Calculated properties

HSE06@PBE gives Pb$_5$Se$_3$Te$_2$(100) surface in C2/m (12.7 Å film) a CBM depth below vacuum of 3.70 eV.
PBEsol gives a neutral P vacancy (site 5 of 6) in In3Ga2AlP6 in P3m1 (36-atom cell) (remark: doubtful: the moment doesn't fit the electron count, so bands are partly filled on this k-mesh) a total spin moment m$_s$ of the cell of 0.873 μ_B and a maximum atom-resolved spin moment of 0.094 μ_B.
LDA predicts that B2 MgAg has a density of states N(E) averaged over approximately E$_F$ ± 0.4 eV of 0.281 states/eV per atom.
HSE06 predicts that a two-dimensional crystal of LiCuHf$_2$Se$_5$ in Cmcm (2 layers) has a calculated minimum vertical band gap of 1.087 eV.
PBE gives Mg$_5$ZnO$_6$(100) surface in C2/m (19.2 Å film) an E$_{vac}$ − E$_{VBM}$ of 5.04 eV.
PBE gives PdNiSi$_2$(010) surface in Pmc2$_1$ (5.8 Å film) a density of states N(E) averaged over approximately E$_F$ ± 0.2 eV of 0.538 states/eV per atom.
PET-OMat-S (machine-learned potential) gives EuSrAsI in R3m a C$_{44}$ of 16.92 GPa, a ν$_H$ of 0.232, a longitudinal sound velocity v$_l$ (polycrystalline) of 3.082 km/s, a S-wave velocity of the polycrystalline material of 1.820 km/s and a θ$_D$ from elastic constants of 183.2 K.
vdW-DF-C09 gives the neutral nitrogen vacancy (VN) (site 6 of 6) in In$_5$GaN$_6$ in P3m1 (36-atom cell, from the pure elements) (remark: doubtful: it includes the strain energy of another functional's geometry) a formation energy E$_f$ of 2.06 eV.
PBEsol gives spinel CdAl$_2$S$_4$ a cell length a of 10.25 Å. Experiment gives it a = 10.24 Å (spinel, high-pressure phase made at 4.5 GPa and 400 C).
SevenNet-0 (machine-learned potential) predicts that Cu3Au-type La$_3$In(111) surface (14.7 Å film) has an E$_{surf}$ of 0.49 J/m^2.
PBEsol predicts that MoC(110) surface in F-43m (8.2 Å film) has a density of states N(E) averaged over approximately E$_F$ ± 0.2 eV of 0.614 states/eV per atom.
PET-MAD-S 1.6 (machine-learned potential) gives MgV$_2$O$_6$ in C2/m a cell volume per atom of 11.2 Å^3/atom. When it is measured, the volume is 11.28 Å³/atom (diffraction).
r2SCAN+D3(BJ) predicts that nitrogen-site carbon (CN) in Ga$_2$NP in P3m1 (25% C) has a density of states N(E) averaged over approximately E$_F$ ± 0.4 eV of 0.106 states/eV per atom.
PBE+D3(BJ) gives Sb$_4$Se$_5$S in Pmn2$_1$ an E$_{form}$ of -0.28 eV/atom.
HSE06 predicts that neutral interstitial oxygen (O$_\text{i}$) in CsH$_2$PO$_4$ in P2$_1$/m (32-atom cell) has a total spin moment m$_s$ of the cell of 2 μ_B.
r2SCAN predicts that a neutral niobium antisite on the tantalum site (NbTa) (site 2 of 2) in Ta$_4$NbN$_5$ in P-6m2 (40-atom cell, from the pure elements) has a formation energy E$_f$ of -0.08 eV.